First-principles data

BiTaO4 (P-1) by HSE06 → calculated smallest direct band-gap energy Eg,dir 4.20 eV; vs lab value: band gap = 3.06 eV (powder, UV-vis diffuse reflectance)
In3Bi2 (P-3m1) by r²SCAN+rVV10 → formation energy per atom 0.1 eV/atom
Cu10ZnNiTe8 (P-4) by r2SCAN → magnetic moment 0.0 Bohr magnetons per atom
tetragonal BiOBr by r²SCAN+D4 → closest approach in energy of the top valence band to the next lower band around the VBM 0.08 eV, lowest hole effective mass in any crystal direction 0.92 m₀, maximum eigenvalue of the hole effective-mass tensor 4.27 m₀, VB1–VB2 splitting at the VBM 0.44 eV, avg. intralayer hole eff. mass 0.92 m₀
Y5Ge3 (P63/mcm) by r²SCAN, from the Fermi surface → mean plasma frequency 1.64 eV
K2HfAs2O6 (R-3m) by r2SCAN → calculated density 4.86 g cm⁻³, energy above the lowest-energy combination of other phases 35 meV per atom, cohesion energy 5.02 eV/atom
Rb2UZrO6 (P4/mmm) by r2SCAN → atomic volume 15 Å³/atom
Tl2SeO3 (P-3) by r²SCAN+rVV10 → magnetic moment 0.0 Bohr magnetons per atom
ZrRuP (Pnma) by r²SCAN, from the optical spectrum → intraband plasma energy ħω_p 2.93 eV
Na2Ca2Ta3O10 (I4/mmm) by r²SCAN+rVV10, from the optical spectrum → intraband plasma energy ħω_p 2.57 eV
(HF)3(NF3) (R-3) by r²SCAN+D4 → atomic volume 12 Å³/atom
HT-K2LiAlF6 by r²SCAN, of the electrons alone, at long wavelengths → linear birefringence 0.002, refractive index n 1.415; vs lab value: K2LiAlF6 (phase not stated): refractive index = 1.391 (at 589 nm, middle principal value)
GaTeI (Pnnm) by r²SCAN+D4 → principal component of the electric field gradient at the iodine nucleus 63.38 10²¹ V/m², field-gradient asymmetry (Vxx − Vyy)/Vzz at the I nucleus 0.08, highest ν_NQR(¹²⁷I) 315.9 MHz
Rh6BiAs4 (P-6m2) by r2SCAN → calculated density 10.79 g cm⁻³, energy above the lowest-energy combination of other phases 85 meV per atom, cohesion energy 4.63 eV/atom, total density of states (TDOS) at EF 0.53 per eV per atom
KCu8Se8 (Cmmm) by r2SCAN → magnetic moment 0.0 Bohr magnetons per atom
K2NbO3(OH) (Pm) by DD-r²SCANH with spin-orbit coupling → calculated VBM–CBM gap 4.6 eV
Hf6OsTe2 (P-62m) by r2SCAN → formation energy per atom -0.5 eV/atom
Li3VO4 (Pmn21) by DD-r²SCANH → calculated VBM–CBM gap 7.6 eV; vs lab value: optical gap = 3.87 eV (single crystal, UV-visible transmission edge)
BaSn3 (P63/mmc) by r2SCAN → phonon-limited electrical resistivity at room temperature in the lowest-resistivity direction 18.27 μΩ cm, resistivity anisotropy ρ_max/ρ_min 6.17, ρph(77 K) from Ziman's formula with r2SCAN 9.43 μΩ cm, phonon-limited (1/ρ)(dρ/dT) at room temperature from r2SCAN 0.339 % per K, Drude relaxation time at room temperature (r2SCAN) 4.3 fs, r2SCAN plasma frequency 5.24 eV
Sb2S6O21 (P-1) by r²SCAN+rVV10 → magnetic moment 0.0 Bohr magnetons per atom
TiNbRu2 (P4/mmm) by PBEsol → atomic volume 15 Å³/atom
Cs3CuTiS4 (C2) by r2SCAN → magnetic moment 0.0 Bohr magnetons per atom
KPdH2 (Cmcm) by r²SCAN+rVV10 → formation energy per atom -0.2 eV/atom
Ni2TiTe2 (P-3m1) by PBE → magnetic moment 0.0 Bohr magnetons per atom